DFT results

According to r2SCANh, Ba2HfS4 [I4/mmm] has a computed smallest direct gap of 1.859 eV and a median energy of the optical transitions of 6.192 eV.
At the r2SCAN+SOC level, Ba2PbF6 [Immm, #71] (-0.8% biaxial strain in the (010) plane) shows a computed smallest direct gap of 5.314 eV.
According to HSE06, AgCuZnSiSe4 [I-4, #82] has a computed smallest direct gap of 1.447 eV.
According to HSE06+D3, TiClI3 [P63mc, #186] (at 6 GPa) has a computed smallest direct gap of 2.014 eV.
At the r²SCAN level, clausthalite (lead selenide) shows a computed smallest direct gap of 0.665 eV. In the lab, PbSe (Fm-3m) shows a smallest direct gap of 0.29 eV (rocksalt, 300 K).
According to M06, Sr5MgS6 [C2/m] (on the lattice of Ca5MgS6) has a computed smallest direct gap of 4.574 eV.
At the HSE06 level, SrZrO3 [R-3c] shows a computed smallest direct gap of 5.414 eV.
At the HSE06 level, Cu2AlBS4 [I-4, #82] (+1.6% biaxial strain in the (001) plane) shows a computed smallest direct gap of 2.941 eV, an energy relative to the unstrained cell of 2.978 meV/atom and a mean in-plane stress, positive in tension of 1.780 GPa.
At the HSE06+D3(BJ) level, BiAsS [C2/m, #12] (at 1 GPa) (remark: doubtful) shows a computed smallest direct gap of 0.560 eV.
According to HSE06, AgMg2GaO4 [I-42m, #121] has a computed smallest direct gap of 2.935 eV.
At the GW (G0W0@HSE06) level, Rb2NaLiSe2 [P-4m2] (on the lattice of Rb2NaLiS2) shows a computed smallest direct gap of 4.764 eV.
According to PBE0-1/3, BaMgO2 [P4/nmm, #129] has a computed smallest direct gap of 5.859 eV.
At the HSE06 level, K6AgAuO2 [P-6m2, #187] shows a computed smallest direct gap of 1.907 eV.
At the DD-PBE0 level, wurtzite aluminum antimonide (-2.25% biaxial strain in the (0001) plane, other dimensions held) shows a computed smallest direct gap of 1.694 eV. Measurements on unstrained AlSb (F-43m) find a smallest direct gap of 2.3 eV.
According to evGW0@r2SCAN, ScAuGe [F-43m, #216] (+1.6% uniaxial strain along [111]) has a computed smallest direct gap of 0.871 eV.
According to HSE06, Al2WO6 [P-31m, #162] has a computed smallest direct gap of 4.272 eV.
According to DD-r2SCANH, Bi2SiO5 [Cmc21] (-3% uniaxial strain along [100]) has a computed smallest direct gap of 4.606 eV.
According to TASK, YSc2InN4 [I4/mmm] has a computed smallest direct gap of 1.534 eV.
According to r²SCAN, Ca4N2ClI [R-3m, #166] (-2.4% biaxial strain in the (11-20) plane) has a computed smallest direct gap of 2.665 eV.
According to DD-PBE0, Sc2MgS4 [R3m, #160] has a computed smallest direct gap of 2.812 eV. In experiments on Sc2MgS4 (Fd-3m), the band gap is 3.0 eV (powder, 300 K, optical).
At the B1WC level, Mg2Sn2Se3Te [Cm, #8] shows a computed smallest direct gap of 1.273 eV.
According to HSE06, HgPb2Cl4 [C2/m, #12] (on the lattice of HgPb2Br4) has a computed smallest direct gap of 2.898 eV.
According to HSE06, BiMoN3 [Cmcm] (-2% biaxial strain in the (001) plane) has a computed smallest direct gap of 1.815 eV, an energy relative to the unstrained cell of 8.197 meV/atom and a mean in-plane stress, positive in tension of -4.909 GPa.
According to PBEsol, MgCd4S2Se3 [Imm2] (+3% biaxial strain in the (001) plane) has a computed smallest direct gap of 0.885 eV.